With HISS, we obtain for L12 Co3Pt (remark: doubtful: the cell isn't fully relaxed) a calculated energy gap of 0.0 eV. With GW (G₀W₀@r2SCAN), we obtain for PNO [Cc] a calculated energy gap of 7.8 eV. Calculations on cubic perovskite KTaO3 (+1.2% [001] uniaxial strain) with MGGAC yield a calculated energy gap of 2.7 eV. In the lab, unstrained KTaO3 (perovskite, Pm-3m) shows a band gap of 3.5 eV. Calculations on intermetallic Be5Zn [F-43m] with DFT (LDA) yield a calculated energy gap of 0.0 eV. Calculations on chalcopyrite ZnGeAs2 with hybrid DFT (HSE06) yield a calculated energy gap of 1.1 eV. Measurements on it find a band gap of 1.15 eV. With hybrid DFT (HSE06), we obtain for the magnesium indium gallium oxide MgInGaO4 [R3m] (-2% biaxial strain parallel to (0001)) a calculated energy gap of 3.9 eV. Calculations on Cd2Zn3O5 [Cm] with BEEF-vdW yield a calculated energy gap of 0.2 eV. When Cd0.4Zn0.6O (alloy, wurtzite, P63mc) is measured, the optical gap is 2.95 eV (direct, electrodeposited polycrystalline film, optical transmission). With hybrid DFT (HSE06), we obtain for InAlB2P4 [Pmm2] (under an applied pressure of 7.5 GPa) a calculated energy gap of 0.8 eV.